crystal & space group & system & lab value & method & remark & result \\
\hline
InNaS₂ & I4̄2d & - & InNaS2 (R-3m): band gap 2.3 eV & SCAN0 & - & computed Eg 4.0 eV \\
NbRb₂Cl₆ & Fm3̄m & - & - & DFT (PBEsol) & - & bulk modulus K 14 GPa \\
InAlB2As4 & I-42m & - & - & DFT (r2SCAN) & - & hole effective mass mh* harmonically averaged over directions 0.184 m_e; Hill-averaged shear modulus GH 58.87 GPa; Hill-averaged Young's modulus 145.1 GPa; elastic constant C11 137.2 GPa; elastic constant C12 62.24 GPa \\
In₂Sc₆BN & P4/mmm & - & - & DFT (PBEsol) & - & computed Eg 0.0 eV \\
full-Heusler Fe₂MnSi & - & under biaxial strain of +3% in the (001) plane, other dimensions fixed & - & DFT (PBEsol) & - & N(E) within ~0.2 eV of EF 0.968 states/eV per atom; average electron speed at the Fermi level 1.342 10⁵ m/s; spin polarization near the Fermi level 95.65 %; largest on-site spin moment 2.471 Bohr magnetons; strain energy 28.65 meV/atom; mean in-plane stress (negative in compression) 14.00 GPa \\
CaMgMo2N6 & P1 & - & - & vdW-DF & - & hole effective mass mh* harmonically averaged over directions 1.028 m_e \\
InWO₄ & Cmmm & under uniaxial strain of +2% in the [010] direction & - & DFT (r2SCAN) & - & cell parameter a 6.788 Å; unit cell dimension b 7.147 Å; c 3.033 Å; density 8.184 g/cc; average nearest-neighbor distance 1.986 Å; distance from tungsten to the closest atom in its first coordination shell 1.901 Å \\
NiCo₄WSi₉ & R3m & - & - & DFT (r2SCAN) & - & cell parameter a 3.786 Å; c 46.89 Å; density 6.256 g/cc; average nearest-neighbor distance 2.285 Å; distance from nickel to the closest atom in its first coordination shell 2.329 Å; longest Ni bond length in the first coordination shell 2.462 Å \\
In₃MgEu₄ & R3̄m & - & - & PET-OMat-S (machine-learned potential) & - & volume 31 Å3/atom \\
Cs₄HClBr₂ & P2/m & - & - & DFT (PBEsol) & - & formation energy from the elements -1.5 eV per atom \\
PtCoF₆ & P3̄1c & - & - & DFT (r2SCAN) & - & largest on-site spin moment 2.678 Bohr magnetons \\
Fe₂UP₂ & P4/nmm & under biaxial strain of +1.5% in the (001) plane, other dimensions fixed & - & DFT (PBEsol) & - & lowest optical-branch frequency at the BZ center (negative for an imaginary mode) 67.82 1/cm \\
ZnCa₄O₅ & I4 & +1.5% (001) biaxial strain & - & AM05 & - & computed direct gap Eg,dir 3.025 eV \\
Ni₃Pt₅ & Cmmm & - & - & EAM (force field) & - & volume 13 Å3/atom \\
Ga₃Fe₂Ce & P6/mmm & - & - & PET-OMat-S (machine-learned potential) & - & formation energy from the elements -0.3 eV per atom \\
CuVAl & I4mm & - & - & MACE-MPA-0 (machine-learned potential) & - & bulk modulus K 149 GPa \\
Nb3Ni2 & P63/mmc & +1.12% shear strain between [11-20] and [0001] & - & DFT (r2SCAN) & - & average nearest-neighbor distance 2.480 Å; distance from nickel to the closest atom in its first coordination shell 2.456 Å; longest Ni bond length in the first coordination shell 2.528 Å \\
CoAsO₄ & P2/m & - & - & rev-vdW-DF2 & - & lowest optical-branch frequency at the BZ center (negative for an imaginary mode) 216.3 1/cm \\
GaB₂NAs₂ & P3m1 & - & - & DFT (r2SCAN) & - & volume 13 Å3/atom \\
In7GaSe4S4 & P3m1 & +0.75% uniaxial strain along [0001] & - & HSE06+D3 & - & computed direct gap Eg,dir 1.504 eV \\
Cu₂Rh₆Ca₃Ba & R3m & under uniaxial strain of -3.6% in the [0001] direction & - & MACE-MPA-0 (machine-learned potential) & - & volume 18 Å3/atom \\
Fe₄WV & F4̄3m & - & - & optB88-vdW & doubtful & N(E) within ~0.2 eV of EF 1.477 states/eV per atom; spin polarization near the Fermi level -10.89 %; largest on-site spin moment 1.467 Bohr magnetons \\
SnSb₂O₆ & P3̄1m & - & - & DFT (PBEsol) & - & conduction-band effective mass 0.35 m_e \\
GeBiSbS₄ & - & isolated sheet & - & DFT (PBEsol) & - & ionization potential (IP) 5.6 eV \\
C₆FI₂N₃O₆ & C2 & under uniaxial strain of +1% in the [001] direction & - & r2SCAN+D3(BJ) & - & volume 16 Å3/atom \\
U3Si2C2 & I4/mmm & - & - & DFT (PBEsol) & - & formation energy from the elements -0.2 eV per atom \\
Fe3Ge & Pm-3n & - & Fe3Ge (P63/mmc): volume 12.21 Å³/atom (diffraction) & MACE-MPA-0 (machine-learned potential) & - & volume 12 Å3/atom \\
Ni₄PdPtFe₂ & P4/mmm & - & - & DFT (r2SCAN) & - & computed Eg 0.0 eV \\
Sc₂GeTe & P3m1 & - & - & DFT (PBEsol) & - & computed Eg 0.0 eV \\
NiMoW₂ & Fm3̄m & - & - & hybrid DFT (HSE06) & - & computed Eg 0.0 eV \\
Ni2In3Bi & Fmm2 & - & - & DFT (PBEsol) & without LO-TO splitting & ω_max(Γ) 186 1/cm \\
Sr₂NI & R3̄m & - & - & RS-DDH & - & computed Eg 3.2 eV \\